PBEsol run on RuPtGa2 (P4/mmm, No. 123) finished: stiffness matrix element C33 = 269.1 GPa, stiffness matrix element C44 = 74.63 GPa, Poisson's ratio (Hill) = 0.351, longitudinal acoustic velocity (polycrystalline average) = 4.882 km s⁻¹, polycrystalline shear wave velocity = 2.338 km s⁻¹, θD from elastic constants = 325.5 K
PBEsol run on GaAl2NP2 (Imm2, No. 44) finished: longitudinal acoustic velocity (polycrystalline average) = 7.415 km s⁻¹, polycrystalline shear wave velocity = 4.165 km s⁻¹, θD from elastic constants = 539.9 K
HSE06 run on MgY3C (Pm-3m, No. 221) (remark: doubtful: it includes the strain energy of another functional's geometry) finished: ΔHf = -0.31 eV per atom
r2SCAN run on zinc-blende nickel mononitride finished: near-Fermi-level density of states (DOS, window half-width ≈ 0.2 eV) = 0.871 states/eV per atom, average Fermi velocity = 5.092 10⁵ m/s
PBEsol run on Sr2SnPbO6 (Cm, No. 8) (remark: doubtful) finished: hole eff. mass (directional harmonic avg.) = 1.840 m0
MACE-MPA-0 (machine-learned potential) run on Pb3Zn2Se2Te3 (Cm, No. 8) finished: bulk modulus K = 17 GPa
SCAN run on Pt2InZn (Pmmm, No. 47) finished: ΔHf = -0.53 eV per atom
r²SCAN+rVV10 run on HfTiS2Se2 (P-3m1, No. 164) finished: near-Fermi-level density of states (DOS, window half-width ≈ 0.4 eV) = 0.299 states/eV per atom
HSE06 run on CrB-type calcium monosilicide, -2% uniaxial deformation along [100] (remark: without LO-TO splitting) finished: maximum zone-center phonon frequency (no LO-TO splitting) = 387 cm-1 [experimental value: CaSi (Cmcm): highest zone-centre phonon 355.9 cm⁻¹ (film, micro-Raman at room temperature)]
HSE06 run on La2Ni3Ge (P-6m2, No. 187), biaxial ε∥ = -1%, (0001) plane finished: near-Fermi-level density of states (DOS, window half-width ≈ 0.2 eV) = 0.437 states/eV per atom, E_strain = 2.359 meV atom⁻¹, average of the two in-plane principal stresses (tension taken as positive) = -2.026 GPa
PBEsol run on rubidium tellurite (P321, No. 150), +1.5% (0001) biaxial strain, out-of-plane dimension fixed finished: calculated energy gap = 3.46 eV
PBEsol+DMFT run on CuScBiCrO6 (Cm, No. 8) finished: calculated energy gap = 0.00 eV
HSE06 run on HfZrTi2As2 (I4mm, No. 107), under 2.5 GPa pressure finished: near-Fermi-level density of states (DOS, window half-width ≈ 0.2 eV) = 0.354 states/eV per atom
PET-MAD-S 1.6 (machine-learned potential) run on Ca3SiO (Imma), -3.6% uniaxial strain along [010], other dimensions held finished: E_strain = 12.65 meV atom⁻¹, uniaxial normal stress (compression negative) = -5.652 GPa
PBEsol run on MgLu2IrO6 (R-3, No. 148) finished: ΔHf = -2.49 eV per atom
PET-MAD-S 1.6+D3(BJ) (machine-learned potential) run on Sc2SSe2 (Immm, No. 71) finished: lowest q = 0 optical phonon frequency ν_opt (minus sign if imaginary) = 110.3 cm-1, lattice thermal conductivity at 300 K, averaged over x, y and z = 9.615 W/mK, Tr(κL)/3 at 300 K with zero isotopic mass variance = 9.795 W/mK